Computed values

Ag4BeAl2Si3O12 [P-42c, #112] by HSE06 → calculated band gap 3.58 eV
Ag4SnGe3P4H12I8Br4 [P1] by HSE06 → calculated band gap 2.42 eV
Ni3Ga3Al [R3m, #160] by HSE06 → calculated band gap 0.00 eV
Ba4Al6O12(O2) [I-42m] by DD-r²SCANH with spin-orbit coupling → calculated band gap 5.91 eV
Ca2Sc2O5 [Cmcm, #63] by HSE06 → calculated band gap 4.89 eV
SnGe4Si11 [F-43m] by r²SCAN+rVV10 → calculated band gap 0.45 eV
SbO2(NO3) [P2_1/c, #14] by rev-vdW-DF2 → calculated band gap 2.23 eV
YbCN2 [R-3m, #166] by HSE06 → calculated band gap 1.89 eV
CrSiTeO8 [C222_1, #20] by HSE06 → calculated band gap 3.51 eV
TeSe3 [P3_121, #152] by G0W0 with spin-orbit coupling → calculated band gap 1.27 eV
InAl3N4 [Pmn2_1, #31] by HSE06 → calculated band gap 3.93 eV
NaRu11O44(BrO3) [P1, #1] by HSE06 → calculated band gap 1.20 eV
LaYAl2O6 [Pbcm] by HSE06 → calculated band gap 6.28 eV
Cs2(NH2)I [Pnna, #52] by HSE06 → calculated band gap 3.41 eV
KBiO3 [R-3c] by r2SCAN → calculated band gap 0.17 eV [experiment: KBiO3 (phase not stated): band gap 2.04 eV]
VSbO4 (vanadium antimonate) [I4_1/amd, #141] by HSE06 → calculated band gap 2.41 eV
Li2TiN2 [I4_1/acd, #142] by HSE06 → calculated band gap 2.58 eV
Ca2Mg2As2Se [R-3m, #166] by HSE06 → calculated band gap 2.16 eV
Ca3Sc2Ti3O12 [Ia-3d] by HSE06 → calculated band gap 5.76 eV
InGaN2 [P-4m2, #115] by HSE06 → calculated band gap 0.86 eV [experiment: In0.5Ga0.5N (alloy, wurtzite, P63mc): band gap 1.75 eV (film, 295 K, optical absorption)]
Nb3Cd [C2/m, #12] by r2SCAN → calculated band gap 0.00 eV
Li2HfSe3 [C2/m, #12] by HSE06 → calculated band gap 2.02 eV
PbHfO3 (lead hafnium oxide) [R3c, #161] by HSE06 → calculated band gap 4.07 eV [experiment: PbHfO3 (perovskite, Pbam): band gap 3.4 eV (optical measurement)]
Tl2TiO5 [Pnma] by HSE06 → calculated band gap 1.37 eV